{"formula": "V2AgF8", "sg": "#14", "xc": "PBE+U", "net magnetic moment μ [Bohr magnetons per atom]": 0.3}
{"formula": "Fe", "sg": "#139", "experiment": "Fe (γ (fcc), Fm-3m): ordered moment = 0.7 μB (for Fe, approximate, metastable γ-Fe at low temperature)", "xc": "DFT (PBEsol)", "N(E) within ~0.4 eV of E_F [states/eV per atom]": 1.329, "largest local magnetic moment (spin contribution) [Bohr magnetons]": 1.267}
{"formula": "ScCa2TaO6", "sg": "Pmm2", "xc": "DFT (PBE)", "average volume per atom [Å^3/atom]": 14}
{"formula": "HfPtTe4", "sg": "#10", "xc": "DFT (PBEsol)", "N(E) within ~0.2 eV of E_F [states/eV per atom]": 0.405}
{"formula": "LuF3", "sg": "#164", "case": "under uniaxial strain of -3.6% in the [0001] direction, other dimensions fixed", "xc": "HSE06@PBE", "computed E_g (direct) [eV]": 10.07}
{"formula": "InGaN2", "sg": "#115", "xc": "SevenNet-l3i5+D3(BJ) (machine-learned potential)", "remark": "without LO-TO splitting", "highest Γ-point phonon frequency [1/cm]": 610}
{"formula": "CdZnSSe", "sg": "#156", "xc": "PBE+D3(BJ)", "reciprocal of the direction-averaged inverse hole effective mass [m0]": 0.266}
{"formula": "MnFeNi2", "sg": "#119", "xc": "DFT (PBEsol)", "average volume per atom [Å^3/atom]": 11}
{"formula": "Pb3S2Se", "sg": "Immm", "case": "-1.5% uniaxial strain along [100]", "xc": "DFT (PBEsol)", "lowest zone-center optical phonon frequency (negative if imaginary) [1/cm]": 29.86}
{"formula": "VMo3Ge4Si4", "sg": "Imm2", "case": "+2.4% biaxial strain in the (001) plane", "xc": "DFT (PBE)", "N(E) within ~0.4 eV of E_F [states/eV per atom]": 0.309, "E_strained − E_unstrained [meV per atom]": 18.68, "direction-averaged in-plane stress σ_ip (positive for tension) [GPa]": 8.396}
{"formula": "MgAg2SiSe4", "sg": "#82", "case": "in the MgAg2SiS4 lattice", "xc": "DFT-LDA", "effective mass of electrons [m0]": 0.14}
{"formula": "Al2NP", "sg": "#156", "case": "-1% (0001) biaxial strain", "xc": "DFT-LDA", "E_strained − E_unstrained [meV per atom]": 2.318, "direction-averaged in-plane stress σ_ip (positive for tension) [GPa]": -2.416}
{"formula": "NaInW2O8", "sg": "#3", "xc": "DFT (PBEsol)", "reciprocal of the direction-averaged inverse hole effective mass [m0]": 2.505}
{"formula": "GeSe2", "case": "2D slab", "xc": "PET-OMat-S (machine-learned potential)", "average in-plane Young's modulus Y_2D [N/m]": 52.89}
{"formula": "PbSnNb2O6", "sg": "#123", "xc": "MACE-MPA-0 (machine-learned potential)", "VRH shear modulus G [GPa]": 45.13, "Hill Young's modulus E_H [GPa]": 125.2, "c11 [GPa]": 279.9, "c12 [GPa]": 136.6, "c13 [GPa]": 137.9, "c33 [GPa]": 276.8}
{"formula": "ScBi2FeO6", "sg": "R3", "case": "+1% biaxial strain in the (0001) plane", "xc": "HSE06 hybrid DFT", "computed electronic band gap [eV]": 3.3}
{"formula": "MoAl3", "sg": "#139", "xc": "r2SCAN meta-GGA", "E_form [eV atom⁻¹]": -0.3}
{"formula": "GaAs", "experiment": "bulk modulus = 75.3 GPa (zincblende)", "xc": "DFT (PBE)", "bulk modulus B [GPa]": 60}
{"formula": "Mg5ZnO6", "sg": "#12", "case": "biaxially strained by -3% in the (001) plane, cell otherwise fixed", "xc": "rigid-ion Morse (force field)", "E_strained − E_unstrained [meV per atom]": 24.01, "direction-averaged in-plane stress σ_ip (positive for tension) [GPa]": -14.64}
{"formula": "Rb2PbSnIBr5", "sg": "#47", "case": "in the Cs2PbSnIBr5 lattice", "xc": "DFT (PBEsol)", "mean nearest-neighbor separation [Å]": 3.129, "⟨d_NN⟩ (Rb site, 12-fold coordination) [Å]": 4.164}
{"formula": "PtSSe", "case": "2D slab", "xc": "r2SCAN meta-GGA", "remark": "doubtful", "conduction band minimum below the vacuum level [eV]": 4.9}
{"formula": "W2SSe2Te", "sg": "#156", "xc": "HSE06@PBE", "computed electronic band gap [eV]": 1.1}
{"formula": "Ta2Cr2TiC5", "sg": "#139", "xc": "r2SCAN meta-GGA", "computed electronic band gap [eV]": 0.0}
{"formula": "WSSe", "sg": "P-6m2", "case": "+2% biaxial strain in the (0001) plane", "experiment": "WSSe (P3m1): optical gap = 1.9 eV (film, 1 layer, 0 K, photoluminescence)", "xc": "PBE+D3(BJ)", "computed electronic band gap [eV]": 0.4}